Calculated properties

## cubic Cu₁₆O₇ (#217), temperature: 600, bands: hse06, doping: 21
Boltzmann transport at a constant relaxation time (r²SCAN's bands fitted to HSE06's, with spin-orbit coupling) results
CRTA Seebeck coefficient α at an n-type doping level of 10²¹ cm⁻³ and 600 K: -124 μV K⁻¹
conductivity mass for n-type doping of 10²¹ cm⁻³ at 600 K: 1.44 m0
Fermi surface complexity factor at an electron concentration of 10²¹ cm⁻³ and 600 K: 2.1
maximum n-type power factor at 600 K (τ = 10 fs): 35.8 μW/(cm K²)
doping-optimised n-type power factor along the most favourable axis at 600 K for a 10 fs scattering time: 35.8 μW/(cm K²)
n-type power factor anisotropy at 600 K (best-axis peak over worst-axis value at the same doping): 1.0

## triclinic Al₇O₂₃P₅ (#1)
r2SCAN results
magnetization M: 0.00 μB per atom

## monoclinic SiTeSe (#12)
r²SCAN+rVV10 results
atomic volume: 31.6 Å³ per atom

## hexagonal Hf₄B₄BiS (#187), spin-orbit: if heavy
the Boltzmann equation for a metal (r²SCAN, scaled by Ziman's formula, with PBEsol's spin-orbit correction) results
Ziman resistivity ρe-ph at T = 77 K (r²SCAN plus SOC correction, if any): 3.75 μΩ·cm

## Pb3Sb4O9 (R3)
r2SCAN results
atomic volume: 23.9 Å³ per atom

## Tl2Ga3Al3Te10 (R32)
HSE06 results
calculated Eg^dir: 1.52 eV

## hexagonal MoNb₃Zr₂B₁₂ (#191)
r2SCAN results
E_f: -0.78 eV/atom

## orthorhombic Ni₃Cs₆As₂P₄ (#63)
r2SCAN results
E_f: -0.57 eV/atom

## cubic NpK₆B₄₈ (#221)
r2SCAN results
remark: the magnetic order is undecided
magnetization M: 0.06 μB per atom

## Si3PON5 (P1)
first-order quasi-harmonic phonons in HSE06 (with r²SCAN's k-mesh correction) results
HSE06 share of the thermal expansion from γ > 0 modes offset by γ < 0 modes at 300 K: 30 %
linear thermal expansion coefficient along the a axis at 300 K (HSE06): 0.2 ×10⁻⁶ K⁻¹
b-axis CTE (HSE06, 300 K): 0.2 ×10⁻⁶ K⁻¹
HSE06 αc at 300 K: 1.7 ×10⁻⁶ K⁻¹
minimum linear thermal expansion coefficient over all directions at 300 K (HSE06): -0.5 ×10⁻⁶ K⁻¹
highest directional linear thermal expansivity at T = 300 K calculated with HSE06: 2.2 ×10⁻⁶ K⁻¹

## Cr6AlSi2B6 (Cmmm)
r2SCAN results
atomic volume: 8.9 Å³ per atom

## Re3B (Cmcm)
r2SCAN results
theoretical density: 19.20 g/cm^3
ΔE vs. competing phases: -25 meV/atom
energy of cohesion: 7.43 eV/atom
DOS(EF): 0.54 per eV per atom
measured: density = 19.4 g/cm³

## CuAlTeSe (I212121), carriers: electrons
a model fitted to full electron-phonon transport (PBEsol, on bands fitted to HSE06's, with spin-orbit coupling) results
maximum n-type power factor (direction-averaged, from a model fitted to full matrix elements): 13 μW/(cm K²)

## (112)-oriented tetragonal Sn₂CdCu₅Te₄Se₄ surface (#111)
r2SCAN results
E_surf: 0.38 J/m²

## cubic gold(I) sulfide (#224), temperature: 600, bands: hse06, carriers: holes, doping: 19
AMSET without the carriers' screening of phonons (r²SCAN's bands fitted to HSE06's, with spin-orbit coupling) results
intrinsic hole–polar-phonon scattering rate at 600 K: 12.9 per ps
p-type Seebeck coefficient S (10¹⁹ cm⁻³, 600 K, AMSET): 340 μV K⁻¹

## monoclinic V₃Mg₃BaTlO₁₂ (#15)
HSE06 results
lattice contribution to the a-axis thermal conductivity at 300 K (HSE06 + BTE): 1.10 W/mK
lattice thermal conductivity along the b axis at 300 K from the Boltzmann transport equation with HSE06: 0.89 W/mK
κL,c (300 K, BTE, HSE06): 1.08 W/mK
thermal-conductivity-weighted median phonon mean free path at 300 K from HSE06 BTE calculations: 1.8 nm
Tr(κL)/3 of the isotope-pure crystal at 300 K from the phonon Boltzmann equation with HSE06: 1.06 W/mK
HSE06-BTE ratio of four-phonon to total scattering for heat-conducting modes at T = 300 K: 15.2 %

## half-Heusler AgMgAs
r2SCAN results
bulk elastic modulus: 75 GPa

## monoclinic magnesium tungstate (#12)
r²SCAN+U results
bulk elastic modulus: 126 GPa
measured: MgWO4 (P2/c): bulk modulus = 144 GPa (single crystal, high-pressure single-crystal diffraction of Macavei and Schulz)

## orthorhombic zinc monoarsenide, temperature: 900, bands: hse06, carriers: holes, doping: 19
AMSET without the carriers' screening of phonons (r²SCAN's bands fitted to HSE06's, with spin-orbit coupling) results
hole mobility at 900 K (AMSET): 67 cm² V⁻¹ s⁻¹
hole drift mobility along the second-best axis at T = 900 K from AMSET: 69 cm² V⁻¹ s⁻¹
polar optical phonon (POP) fraction of intrinsic hole scattering at 900 K: 97 %
intrinsic hole–polar-phonon scattering rate at 900 K: 67.1 per ps
hole mobility at p = 10¹⁹ cm⁻³ and 900 K (AMSET): 61 cm² V⁻¹ s⁻¹
AMSET electrical conductivity at 900 K for a hole concentration of 10¹⁹ cm⁻³: 98 S/cm

## SrRuO3 (Cmcm)
r²SCAN+DMFT at 600 K results
relative resistivity variation (assumed scattering rate 1/τ → 0.1/τ): 10 %
paramagnetic-state electron thermal conductivity at 600 K from dynamical mean-field theory: 0.6 W/mK
paramagnetic-state power factor at 600 K from dynamical mean-field theory: 0.7 μW/(cm K²)

## hexagonal MoIn₂S₂ (#194)
r2SCAN results
root-mean-square band velocity at EF: 11.91 10⁵ m/s
unscreened plasma frequency along a: 7.83 eV
plasma frequency for light polarized along b: 7.83 eV
ωp (E ∥ c): 2.35 eV
average in-plane plasma frequency (r2SCAN): 7.83 eV

## Tl3MoNF5 (P1)
r²SCANh results
atomic volume: 19.0 Å³ per atom

## orthorhombic Al₃MgDy₄B₁₆ (#25)
r2SCAN results
E_f: -0.54 eV/atom

## Li2LaScCd2Sb2As2 (P-3m1)
PBEsol results
bulk elastic modulus: 58 GPa